{"compound": "Ti2Mo2Co5Ni", "space_group": "P4/mmm, #123", "method": "DFT (PBE)", "calculated energy gap [eV]": 0.00}
{"compound": "NbO2 (niobium(IV) oxide)", "space_group": "C2/m, #12", "system": "+2.25% biaxial strain in the (001) plane", "method": "WC", "calculated energy gap [eV]": 0.00, "experiment": "unstrained NbO2 (I41/a): band gap = 0.88 eV"}
{"compound": "BaZrSn2O7", "space_group": "Imma, #74", "system": "on the lattice of BaZrGe2O7", "method": "HSE06@PBE", "calculated energy gap [eV]": 4.79}
{"compound": "cubic silver metaniobate", "method": "GW (G0W0@LDA)", "calculated energy gap [eV]": 2.63, "experiment": "AgNbO3 (phase not stated): band gap = 2.86 eV"}
{"compound": "Ge7Si5", "space_group": "Cm, #8", "system": "+4.5% shear strain between [001] and [010]", "method": "GFN1-xTB (tight binding)", "calculated energy gap [eV]": 0.00}
{"compound": "Au3Ag2In2Sn3", "space_group": "Pm, #6", "system": "at 1.5 GPa", "method": "WC", "calculated energy gap [eV]": 0.00}
{"compound": "CsTlFBr", "space_group": "P4mm", "method": "PBE+rVV10L", "calculated energy gap [eV]": 2.70}
{"compound": "Al2PAs", "space_group": "P-4m2, #115", "method": "GW (G0W0@LDA)", "calculated energy gap [eV]": 1.89}
{"compound": "HfS2 (hafnium(IV) sulfide)", "space_group": "I41/amd, #141", "method": "GLLB-SC", "calculated energy gap [eV]": 1.73, "experiment": "HfS2 (1T octahedral layered, P-3m1): band gap = 1.96 eV"}
{"compound": "SnO2 (tin(IV) oxide)", "system": "two-dimensional structure", "method": "DFT (PBEsol)", "calculated energy gap [eV]": 2.63}
{"compound": "tetragonal YOCl", "space_group": "P4/nmm", "system": "on the lattice of PrOCl", "method": "DFT (PBE)", "calculated energy gap [eV]": 5.01}
{"compound": "MoSSe", "space_group": "P-3m1, #164", "method": "PBE0@PBE", "calculated energy gap [eV]": 1.68, "experiment": "MoSSe (Janus 1H monolayer, P3m1): optical gap = 1.75 eV (monolayer, 77 K, photoluminescence)"}
{"compound": "elpasolite cesium sodium indium chloride", "method": "revPBE", "calculated energy gap [eV]": 3.35, "experiment": "optical gap = 4.9 eV (powder, UV-vis absorption)"}
{"compound": "B3N2P", "space_group": "Cm, #8", "method": "HSE06@PBE", "calculated energy gap [eV]": 2.01}
{"compound": "NaLiTaNbO6", "space_group": "R3, #146", "method": "PW91", "calculated energy gap [eV]": 3.06}
{"compound": "Ga2Al2AsSb3", "space_group": "R3m, #160", "system": "-1.5% biaxial strain in the (0001) plane", "method": "DFT (PBE)", "calculated energy gap [eV]": 0.00}
{"compound": "RbCl (rubidium chloride)", "space_group": "Pm-3m, #221", "system": "-0.5% biaxial strain in the (110) plane", "method": "DFT (PBE)", "calculated energy gap [eV]": 5.16, "experiment": "unstrained RbCl (Fm-3m): band gap = 8.29 eV"}
{"compound": "MgZnAl4O8", "space_group": "F-43m, #216", "system": "at 10 GPa", "method": "HSE06@PBE", "calculated energy gap [eV]": 6.60}
{"compound": "SrTiO3", "space_group": "R3m", "method": "GW (G0W0@PBE)", "calculated energy gap [eV]": 3.76, "experiment": "SrTiO3 (cubic perovskite, Pm-3m): band gap = 3.2 eV"}
{"compound": "InTaSb2O", "space_group": "C2/m, #12", "system": "at 12 GPa", "method": "DFT (PBEsol)", "calculated energy gap [eV]": 0.00}
{"compound": "InAlO3", "space_group": "P63/mmc, #194", "system": "+1% uniaxial strain along [0001], other dimensions held", "method": "DFT (PBEsol)", "calculated energy gap [eV]": 2.20}
{"compound": "Li2TaNbO6", "space_group": "R3", "method": "TPSS", "calculated energy gap [eV]": 3.60}
{"compound": "GeSb2Te4", "space_group": "I-4m2", "method": "rVV10", "calculated energy gap [eV]": 0.00}
{"compound": "Co3Ni5B4", "space_group": "Amm2, #38", "system": "-2% biaxial strain in the (001) plane", "method": "DFT (PBE)", "calculated energy gap [eV]": 0.00}